DFT results

We ran r2SCAN meta-GGA on TiNbAu in P4/nmm and found that its enthalpy of formation is -0.32 eV atom⁻¹.

When BeHg2Te3 in Cmc2_1 is calculated with r²SCAN+D3(BJ)-ATM, the enthalpy of formation is -0.25 eV atom⁻¹.

When La2InN in P6_3/mmc is calculated with LAK (remark: doubtful: it includes the strain energy of another functional's geometry), the enthalpy of formation is -0.93 eV atom⁻¹.

We ran PET-OMat-S (machine-learned potential) on Ta2NbCN2 in Pm and found that its enthalpy of formation is -0.85 eV atom⁻¹.

We ran HSE06 hybrid DFT on TaNb2W3 in P4/mmm and found that its enthalpy of formation is -0.04 eV atom⁻¹.

When La2OSe2 in Ibam is calculated with DFT (PBEsol), the enthalpy of formation is -2.58 eV atom⁻¹.

We ran DFT (PBEsol) on LaAg2SnGe in I4mm and found that its enthalpy of formation is -0.49 eV atom⁻¹.

When In3BP3Sb in Amm2 is calculated with DFT (PBEsol), the enthalpy of formation is -0.01 eV atom⁻¹.

We ran DFT (PBEsol) on Sc2CO in R-3m and found that its enthalpy of formation is -1.86 eV atom⁻¹.

We ran r2SCAN meta-GGA on In2Al2As3P in Amm2 and found that its enthalpy of formation is -0.51 eV atom⁻¹.

We ran r2SCAN meta-GGA on YScIn2N4 in Cmmm and found that its enthalpy of formation is -0.96 eV atom⁻¹.

We ran r2SCAN meta-GGA on Ba5P4 in Cmce and found that its enthalpy of formation is -1.27 eV atom⁻¹.

When Cu4SnSb10 in R3m is calculated with PET-OMat-S (machine-learned potential), the enthalpy of formation is 0.18 eV atom⁻¹.

We ran PBEsol+D3(BJ) on RbTlCu2I4 in I222 (remark: doubtful: it includes the strain energy of another functional's geometry) and found that its enthalpy of formation is -0.66 eV atom⁻¹.

We ran r2SCAN meta-GGA on YAlGa in P-6m2 and found that its enthalpy of formation is -0.67 eV atom⁻¹.

Measurements on Ni2CuAl (alloy, Pm-3m) find a formation enthalpy of -155.6 kJ/mol (high-temperature direct reaction calorimetry). We ran r²SCAN+rVV10 on Ni2CuAl in P4/mmm and found that its enthalpy of formation is -0.38 eV atom⁻¹.